Computed values

Calculations on Sr2Ca6Ir (Fm-3m) with SG4 yield a calculated energy gap of 0.00 eV.
With vdW-DF3-opt2, we obtain for the (100) surface plane of tetragonal SrRhNiGa2 (I-4m2) (8.2 Å thick) a calculated energy gap of 0.00 eV.
With SCAN+rVV10, we obtain for the (11-20) surface plane of trigonal B3P2As (P3m1) (4.9 Å thick) a calculated energy gap of 0.00 eV.
Calculations on the (001) surface of Rh2MoO6 (P42/mnm) (4.5 Å film) with HSE06 (remark: doubtful) yield a calculated energy gap of 1.24 eV.
With DD-RSH-CAM, we obtain for orthorhombic barium peroxide (Pnma) a calculated energy gap of 6.25 eV.
With TPSS, we obtain for rhombohedral silver aluminum selenide (R-3m) a calculated energy gap of 1.11 eV. In experiments on AgAlSe2 (I-42d), the band gap is 2.55 eV.
With PBEsol+DMFT, we obtain for a slab model of the (010) surface of diiron carbide (approximately 10 Å thick) a calculated energy gap of 0.00 eV.
Calculations on orthorhombic AuIn (Cmcm) with HSE06 yield a calculated energy gap of 0.00 eV. Experimentally, AuIn (phase not stated) has a band gap of 0 eV (a metal, no gap).
Calculations on the (100) surface plane of orthorhombic TiPdAu2 (Pmmn) (4.7 Å thick) with HLE17 yield a calculated energy gap of 0.00 eV.
With HISS, we obtain for orthorhombic FeCoSi (Pnma) a calculated energy gap of 0.00 eV.
Calculations on TaIrO4 (C2/m) with LDA yield a calculated energy gap of 1.06 eV.
Calculations on the (010) surface of Pd5Te (C2/m) (4.0 Å film) with PBEsol yield a calculated energy gap of 0.00 eV. Experiment gives bulk Pd5Te (phase not stated) a band gap of 0 eV (a metal, no gap).
Calculations on the (110) surface plane of cubic CaYPt2 (Fm-3m) (12.1 Å thick) with HSE06 yield a calculated energy gap of 0.00 eV.
With HSE06, we obtain for trigonal Rb2LiCrBr6 (P-3m1) a calculated energy gap of 3.05 eV.
Calculations on monoclinic BaSbSe2F (P21/c) with HSE06+D3 yield a calculated energy gap of 2.03 eV.
Calculations on Y6Pd4MgGa (I4/mmm) with AM05 yield a calculated energy gap of 0.00 eV.
Calculations on the (010) surface of BaAgBiS3 (P21/m) (8.2 Å film) with r2SCAN+D3(BJ)-ATM yield a calculated energy gap of 1.88 eV.
Calculations on the (110) surface of Zr3ZnO (Cmcm) (9.7 Å film) with HSE03 yield a calculated energy gap of 0.00 eV.
With AM05, we obtain for tetragonal Ta5Fe (P4/mmm) a calculated energy gap of 0.00 eV.
With HSE06, we obtain for the (010) surface of In2S3 (P21/m) (13.6 Å film) a calculated energy gap of 2.30 eV. In experiments on bulk In2S3 (β, I41/amd), the band gap is 2.1 eV (indirect).
Calculations on tetragonal Fe2PtPdNi2 (P4/mmm) with HISS yield a calculated energy gap of 0.00 eV.
Calculations on a sheet of Nb3Te2 (I4/mmm) (2 layers) with LDA yield a calculated energy gap of 0.00 eV.
Calculations on the (110) surface plane of tetragonal Sr2MgAg (P4/mmm) (8.3 Å thick) with HSE03+SOC yield a calculated energy gap of 0.00 eV.
With HSE06, we obtain for orthorhombic SrPtSn3 (Fmm2) a calculated energy gap of 0.00 eV.